Simulation summary

Q: What does PBE+D3 give for CdZnCl4 (space group C2/m) (remark: doubtful: it includes the strain energy of another functional's geometry)?
A: The formation energy per atom is -1.18 eV atom⁻¹.

Q: What does CHGNet 0.3.0 (machine-learned potential) give for Cu1 In1 Te2 (space group I$\bar{4}$2d, no. 122)?
A: The mean atomic volume is 31.2 Å³/atom.
As measured, it has a volume of 29.33 Å³/atom (diffraction).